Computed values

When tetragonal MgCuAgSiSe4 (space group #82) is calculated with r2SCAN+SOC, the volume per atom is 23 Å3/atom.
When MgLu3O (space group Pm-3m) is calculated with SCAN+rVV10, the volume per atom is 20 Å3/atom.
When tetragonal ScNbMoGa (space group #99) (+0.5% biaxial strain in the (110) plane) is calculated with DFT (PBEsol), the volume per atom is 17 Å3/atom.
We ran BLYP on tetragonal InAlP2 (space group #115) and found that its volume per atom is 25 Å3/atom.
When tetragonal SrIrCoSi2 (space group #119) is calculated with LAK, the volume per atom is 17 Å3/atom.
We ran r2SCAN+SOC on tetragonal YPt6Sb (space group #123) and found that its volume per atom is 17 Å3/atom.
When orthorhombic NiSn (space group #59) is calculated with DFT-LDA, the volume per atom is 16 Å3/atom. Experimentally, NiSn (P63/mmc) has a volume of 18.18 Å³/atom (diffraction).
We ran r2SCAN meta-GGA on orthorhombic TiRhCoNi (space group #47) and found that its volume per atom is 13 Å3/atom.
We ran r2SCAN meta-GGA on CaOsO4 (space group I41/a) and found that its volume per atom is 13 Å3/atom.
We ran WC on SrCaAg2Ga2 (space group P-3m1) and found that its volume per atom is 23 Å3/atom.
We ran optB88-vdW on orthorhombic Ge2Si (space group #44) (-4.5% uniaxial strain along [001]) and found that its volume per atom is 22 Å3/atom.
We ran OFR2 on rhombohedral Cr2GaC (chromium gallium carbide) (space group #160) and found that its volume per atom is 11 Å3/atom.
We ran r2SCAN meta-GGA on monoclinic TaWZr2C4 (space group #10) and found that its volume per atom is 12 Å3/atom.
We ran MEAM (force field) on Nb (space group Im-3m) and found that its volume per atom is 18 Å3/atom. Measurements on it find a volume of 18.56 Å³/atom (diffraction).
We ran PET-OMat-S (machine-learned potential) on rhombohedral BeHg4SSe4 (space group #160) and found that its volume per atom is 27 Å3/atom.
When trigonal ZnHgSe2 (space group #156) is calculated with PBEsol+U+D4, the volume per atom is 25 Å3/atom.